According to DFT-PBEsol, AlYO₃ (aluminum yttrium oxide) (P3m1) (biaxially strained by +2% in the (0001) plane, cell otherwise fixed) has a mean distance to the nearest neighbour of 1.975 Å, a shortest distance from Al to its first shell of neighbours of 1.773 Å and a longest distance from Al to its first shell of neighbours of 1.965 Å.
At the DFT-PBE level, intermetallic LaCoAl₄ (Pmma) shows a net magnetic moment of 0.00 μB per atom.
At the DFT-PBEsol level, MoAg (P21/m) shows a density of states within about 0.2 eV of the Fermi level of 0.527 states/eV per atom.
Experiment gives KH2N (P21/m) a volume of 13.86 Å³/atom (diffraction). At the DFT-PBEsol level, KH2N (I-4) shows a volume of 19.2 Å³ per atom.
At the MACE-MPA-0 (machine-learned potential) level, ordered CoAuIn₁.₅Al₁.₅ (Pm) (remark: without LO-TO splitting) shows a highest zone-center phonon frequency of 300 cm⁻¹.
At the DFT-r2SCAN level, D022 VAl₃ (I4/mmm) (+3.6% (001) biaxial strain) shows a lowest optical phonon at the zone centre (negative if imaginary) of 213.5 cm⁻¹.
According to DFT-PBE, Ag₃CuI₄ (silver copper iodide) (P4̄3m) (+0.8% (110) biaxial strain) has a volume of 34.3 Å³ per atom.
At the DFT (LDA) level, a freestanding sheet of Cd₂ZnCl₆ (cadmium zinc chloride) shows an ionization potential of 7.91 eV.
At the rSCAN level, Cd5ZnS5Se (P31m) (remark: doubtful: it includes the strain energy of another functional's geometry) shows a formation energy of -0.80 eV per atom.
According to MACE-MPA-0 (machine-learned potential), AuRuC₂O₆ (R3̄) (remark: doubtful: it relaxed to a cell whose proportions differ from the given one's by over 8%; without LO-TO splitting) has a highest zone-center phonon frequency of 1174 cm⁻¹.
Experiment gives unstrained K3SbS4 (Cmc21) a volume of 29.12 Å³/atom (diffraction). According to DFT-PBE, orthorhombic K₃SbS₄ (+1% (001) biaxial strain) has a volume of 31.3 Å³ per atom.
At the DFT (LDA) level, ordered Ba₀.₅Ca₀.₅Hf₀.₅Ti₀.₅O₃ (I4̄) (-4.5% (001) biaxial strain) shows a volume of 11.7 Å³ per atom.
According to HSE06@PBE, KAlZr₂O₆ (potassium aluminum zirconium oxide) (Amm2) (initial space group Cm) has a calculated band gap of 4.81 eV.
According to DFT (LDA), Pb2SnCd2S5 (R3m) has a mean electron effective mass of 0.20 electron masses.
At the PBE+D3 level, CdSnPAs (R3m) (-0.8% [0001] uniaxial strain) shows a density of states within about 0.2 eV of the Fermi level of 0.234 states/eV per atom, a mean Fermi velocity of 3.564 10⁵ m/s, an energy relative to the unstrained cell of 0.385 meV/atom and a uniaxial stress, positive in tension of -0.591 GPa.
According to DFT-PBE, ordered Ge₁.₅Si₁.₅N₄ (P6̄) (-2% [0001] uniaxial strain) has a mean transverse strain of 0.389 %.
According to DFT-PBE, Co3Pd5Ni2 (P3m1) has a lattice constant a of 2.686 Å, a lattice constant c of 21.37 Å, a density of 10.27 g/cm³, a mean distance to the nearest neighbour of 2.557 Å, a shortest distance from Pd to its first shell of neighbours of 2.603 Å and a longest distance from Pd to its first shell of neighbours of 2.854 Å.
When TiRu (Pm-3m) is measured, the melting point is 2403 K (CsCl type, congruent, assessed from thermal analysis). At the DFT-PBEsol level, CsCl-type TiRu shows a density of states within about 0.2 eV of the Fermi level of 0.254 states/eV per atom, a mean Fermi velocity of 7.363 10⁵ m/s and a melting point of 2493 K.
In the lab, unstrained C (diamond, Fd-3m) shows an electronic permittivity of 5.76 (square of refractive index) and a refractive index of 2.41 (average index). According to DFT (LDA), diamond (C) (-1.5% [110] uniaxial strain) has a lowest optical phonon at the zone centre (negative if imaginary) of 1322 cm⁻¹, a mean electronic relative permittivity of 5.752 and a long-wavelength refractive index (mean over directions) of 2.398.
According to DFT-r2SCAN, TaSi₂ (tantalum silicide) (I4/mmm) (remark: without LO-TO splitting) has a highest zone-center phonon frequency of 349 cm⁻¹.
According to WC, SrAg4PBi (R3m) has a calculated band gap of 0.00 eV.
According to DFT-r2SCAN, intermetallic Li₂Mg₄CoAu (R3̄m) (-1.2% [0001] uniaxial strain) has a density of states within about 0.2 eV of the Fermi level of 0.501 states/eV per atom.
At the DFT-PBEsol level, ordered Mg₀.₇₅Zn₀.₂₅O (Cmmm) shows a calculated band gap of 3.32 eV.
According to DFT-r2SCAN, La₂ScAlO₆ (lanthanum scandium aluminum oxide) (I4/m) (+0.8% (001) biaxial strain) (remark: doubtful) has a hole mass (harmonic mean over directions) of 1.125 m_e.
According to PBEsol+D3(BJ), ordered AuI₀.₅Br₀.₅ (I4₁md) has a mean electron effective mass of 0.50 electron masses.
According to DFT (LDA), PtSe₂ (platinum selenide) (P3̄m1) (at the lattice parameters of PtS₂) (remark: doubtful) has a mean Fermi velocity of 5.372 10⁵ m/s.
Experiment gives AlSb (F-43m) a volume of 28.86 Å³/atom (diffraction). At the PET-OMat-S (machine-learned potential) level, wurtzite AlSb (P63mc) shows a volume of 30.2 Å³ per atom.
According to DFT-PBEsol, Ni₃Cd₃Se₄ (nickel cadmium selenide) (Pm) has a density of states within about 0.2 eV of the Fermi level of 0.487 states/eV per atom.
At the PET-OMat-S (machine-learned potential) level, Rb2TlSbCl6 (Fm-3m) shows a volume of 37.1 Å³ per atom.
According to BLYP, Ti₂VCN₂ (P3̄m1) (remark: doubtful) has a density of states within about 0.2 eV of the Fermi level of 0.504 states/eV per atom.
At the DFT-PBE level, Ba2ZrTiO6 (P4mm) (-3.6% biaxial strain in the (001) plane) shows a lattice constant a of 4.002 Å, a lattice constant c of 8.949 Å, a density of 5.905 g/cm³, a mean distance to the nearest neighbour of 2.127 Å, a shortest distance from Zr to its first shell of neighbours of 2.000 Å and a longest distance from Zr to its first shell of neighbours of 2.685 Å.
According to DFT-PBEsol, NbAl5 (R-3c) has a volume of 16.1 Å³ per atom.